{"compound": "Ca3CTe", "space_group": "Pm-3m", "method": "DFT-LDA", "remark": "without LO-TO splitting", "top zone-centre optical mode [1/cm]": 373}
{"compound": "TlGa2AlP4", "space_group": "Pm", "method": "PET-OMat-S (machine-learned potential)", "remark": "without LO-TO splitting", "top zone-centre optical mode [1/cm]": 398}
{"compound": "MnSe", "space_group": "P6_3/mmc", "method": "DFT (PBEsol)", "remark": "not the ground state", "degree of spin polarisation around EF [%]": -10.85, "highest spin magnetic moment among all atomic sites [μB]": 3.452}
{"compound": "rutile TiO2", "space_group": "P4_2/mnm", "system": "-2.4% biaxial strain parallel to (100)", "method": "DFT (PBEsol)", "wavenumber of the lowest-lying optical phonon at the Brillouin zone centre (negative if imaginary) [1/cm]": 115.3, "mean electronic dielectric constant ε∞": 7.833, "long-wavelength index of refraction (isotropic average)": 2.799, "measured": "unstrained TiO2 (rutile, P42/mnm): electronic permittivity = 7.37 (weighted mean over directions), refractive index = 2.75 (visible light)"}
{"compound": "CoZnTe2", "space_group": "P-4m2", "method": "DFT (PBEsol)", "density ρ [g cm⁻³]": 6.190, "average nearest-neighbor distance ⟨dNN⟩ [Å]": 2.517, "lattice parameter a [Å]": 4.160, "cell length c [Å]": 5.882, "mean distance d_avg of the 4 nearest atoms from the Co site [Å]": 2.486}
{"compound": "L12 LuAl3", "space_group": "Pm-3m", "system": "+2% biaxial strain parallel to (001)", "method": "DFT (PBEsol)", "computed Eg [eV]": 0.00, "measured": "unstrained LuAl3 (Pm-3m): band gap = 0 eV (a metal, no gap)"}
{"compound": "GeSe", "system": "isolated sheet, strained +3% along both in-plane axes", "method": "DFT (PBE)", "remark": "without LO-TO splitting", "top zone-centre optical mode [1/cm]": 237}
{"compound": "L12 Fe3Pt", "space_group": "Pm-3m", "system": "+1.2% biaxial strain parallel to (001)", "method": "MACE-MPA-0 (machine-learned potential)", "E_strained − E_unstrained [meV per atom]": 0.617, "average in-plane normal stress (+ tensile, − compressive) [GPa]": 0.514}
{"compound": "HfPt2CoSi4", "space_group": "Pm", "method": "PET-OMat-S (machine-learned potential)", "formation enthalpy [eV atom⁻¹]": -0.48}
{"compound": "Ti2SSe2Te", "system": "isolated sheet", "method": "HSEsol", "computed Eg [eV]": 0.00}
{"compound": "Ga4AlAsSb4", "space_group": "Cm", "method": "PET-MAD-S 1.6 (machine-learned potential)", "G_VRH [GPa]": 31.48, "isotropic Young's modulus in the Voigt–Reuss–Hill (VRH) scheme [GPa]": 78.52}
{"compound": "WMoTe4", "space_group": "Pmmn", "system": "-1.5% [001] uniaxial strain", "method": "HSE06@PBE", "computed Eg [eV]": 1.16}
{"compound": "ScBi2GaO6", "space_group": "R3", "system": "-0.5% [0001] uniaxial strain", "method": "revPBE", "computed Eg [eV]": 3.09}
{"compound": "argutite (GeO2)", "system": "+4.5% shear, axes [100] and [001]", "method": "DFT (PBEsol)", "wavenumber of the lowest-lying optical phonon at the Brillouin zone centre (negative if imaginary) [1/cm]": 148.5, "mean electronic dielectric constant ε∞": 4.408, "long-wavelength index of refraction (isotropic average)": 2.099, "measured": "unstrained GeO2 (P42/mnm): electronic permittivity = 4.4 (along c); unstrained GeO2 (crystalline, 6-coordinated Ge, P42/mnm): refractive index = 2.016 (at 589 nm, mean over crystal directions if anisotropic)"}
{"compound": "CdIn2Se4", "space_group": "Aem2", "method": "DFT (PBE)", "computed Eg [eV]": 0.75, "measured": "CdIn2Se4 (phase not stated): band gap = 1.55 eV (298 K)"}
{"compound": "ZnHgTe2", "space_group": "P4/mmm", "method": "DFT (PBE)", "cell volume per atom [Å3/atom]": 26.7}
{"compound": "Mg2GeTiO6", "space_group": "Cc", "system": "with the lattice vectors of Mg2GeSiO6", "method": "DFT (PBE)", "computed direct band gap [eV]": 3.835}
{"compound": "MgAgAs-type ErNiSb", "method": "r2SCAN meta-GGA", "net magnetization [μB/atom]": 1.00}
{"compound": "GaN", "space_group": "P-6m2", "method": "r2SCAN+rVV10", "density ρ [g cm⁻³]": 5.290, "average nearest-neighbor distance ⟨dNN⟩ [Å]": 1.845, "lattice parameter a [Å]": 3.196, "cell length c [Å]": 5.942, "mean distance d_avg of the 3 nearest atoms from the Ga site [Å]": 1.845, "measured": "GaN (wurtzite, P63mc): density = 6.15 g/cm³"}
{"compound": "NbS2", "system": "isolated sheet", "method": "AM05", "formation enthalpy [eV atom⁻¹]": -1.11}
{"compound": "TaSiGe2", "space_group": "P-4m2", "method": "revPBE", "density of states within about 0.2 eV of the Fermi energy [states/eV per atom]": 0.787, "avg. Fermi velocity vF [10⁵ m/s]": 3.213}
{"compound": "ZnSiN2", "space_group": "R-3m", "method": "TPSS", "cell volume per atom [Å3/atom]": 8.7}
{"compound": "zinc blende GaAs", "method": "DFT-LDA", "cell volume per atom [Å3/atom]": 22.3, "measured": "volume = 22.59 Å³/atom (diffraction)"}
{"compound": "Ga4Al3P7", "space_group": "R3m", "system": "R3m-ordered, unlike-pair fraction 14%", "method": "DFT (PBE)", "density ρ [g cm⁻³]": 3.280, "average nearest-neighbor distance ⟨dNN⟩ [Å]": 2.383, "lattice parameter a [Å]": 3.893, "cell length c [Å]": 66.73}